At the PET-OMAD-S (machine-learned potential) level, trigonal ZnGeSb (space group P-3m1, trigonal) shows a mean atomic volume of 26.0 Å^3/atom.
At the rVV10 level, rhombohedral Ca2P (calcium phosphide) (space group R-3m, rhombohedral) shows a mean atomic volume of 34.2 Å^3/atom.
According to r²SCAN, Nb2Fe (space group P-3m1) (remark: doubtful: a missing or small moment may come from starting with too little spin, or none) has a mean atomic volume of 15.3 Å^3/atom.
At the MACE-MPA-0 (machine-learned potential) level, corundum-type indium(III) sulfide (-3% biaxial strain parallel to (11-20)) shows a mean atomic volume of 22.0 Å^3/atom. Experimentally, unstrained In2S3 (R-3c) has a volume of 21.83 Å³/atom (diffraction).
According to EAM (force field), tetragonal intermetallic TiNiPt5 (space group P4/mmm, tetragonal) has a mean atomic volume of 15.2 Å^3/atom.
According to GGA-PBEsol, Ruddlesden-Popper barium orthostannate (space group I4/mmm, tetragonal) (-1% [001] uniaxial strain) has a mean atomic volume of 16.3 Å^3/atom. In the lab, unstrained Ba2SnO4 (I4/mmm) shows a volume of 16.17 Å³/atom (diffraction).
At the LAK level, tetragonal Cs2MgI4 (cesium magnesium iodide) (space group I4/mmm, tetragonal) shows a mean atomic volume of 47.1 Å^3/atom.
At the DFT-LDA level, cubic magnesium orthosilicate (Mg2SiO4) (space group Fd-3m, cubic) shows a mean atomic volume of 9.1 Å^3/atom. Experimentally, Mg2SiO4 (Fd-3m) has a volume of 9.36 Å³/atom (diffraction).
According to GFN1-xTB (tight binding), hexagonal Ti2S (titanium sulfide) (space group P63/mmc, hexagonal) has a mean atomic volume of 16.8 Å^3/atom. When Ti2S (Pnnm) is measured, the volume is 14.72 Å³/atom (diffraction).
At the r²SCAN level, trigonal MgZn5S3Se3 (space group P3m1, trigonal) (+1.2% biaxial strain parallel to (0001)) shows a mean atomic volume of 22.0 Å^3/atom.
According to GGA-PBEsol, RuTaO4 (space group I41md) (remark: doubtful) has a mean atomic volume of 11.0 Å^3/atom.
At the HSE level, Rh2In3 (space group P-3m1) shows a mean atomic volume of 19.1 Å^3/atom.
According to DFT-LDA, rhombohedral intermetallic Sr2RuGa (space group R3m, rhombohedral) (under an applied pressure of 4.5 GPa) (remark: doubtful: it relaxed to a cell whose proportions differ from the given one's by over 8%) has a mean atomic volume of 26.1 Å^3/atom.
At the vdW-DF level, trigonal GaBiCl6 (gallium bismuth chloride) (space group P312, trigonal) shows a mean atomic volume of 28.5 Å^3/atom.
According to r2SCAN+rVV10, tetragonal intermetallic La3AuGa2 (space group P4/mmm, tetragonal) (-0.75% biaxial strain parallel to (001)) has a mean atomic volume of 26.3 Å^3/atom.
At the MS1 level, orthorhombic LaAlTa2O8 (lanthanum aluminum tantalum oxide) (space group Cmmm, orthorhombic) shows a mean atomic volume of 12.5 Å^3/atom.
According to GGA-PBEsol, rhombohedral ordered Cd0.8Zn0.2S0.2Te0.8 (space group R3m, rhombohedral) has a mean atomic volume of 30.9 Å^3/atom.
According to GGA-PBEsol, monoclinic ordered In0.2Ga0.6Al0.2As0.4Sb0.6 (space group Cm, monoclinic) has a mean atomic volume of 27.2 Å^3/atom.
According to r²SCAN, monoclinic magnesium molybdate (MgMoO4) (space group P21/c, monoclinic) has a mean atomic volume of 26.7 Å^3/atom. Experimentally, MgMoO4 (C2/m) has a volume of 13.23 Å³/atom (293 K, diffraction).
According to r²SCAN, hexagonal TiReSi (titanium rhenium silicide) (space group P-62m, hexagonal) has a mean atomic volume of 14.3 Å^3/atom.
At the r2SCAN+rVV10 level, rhombohedral SnB2TiO6 (space group R-3, rhombohedral) (+1.6% biaxial strain parallel to (11-20)) shows a mean atomic volume of 11.2 Å^3/atom.
According to r²SCAN, tetragonal MgTl2SiS4 (space group I-42m, tetragonal) has a mean atomic volume of 24.2 Å^3/atom.
According to DFT-LDA, CuInAl3GaO8 (space group R3m) has a mean atomic volume of 9.9 Å^3/atom.
At the GGA-PBEsol level, monoclinic intermetallic Nb2Co3Pd (space group C2, monoclinic) shows a mean atomic volume of 13.3 Å^3/atom.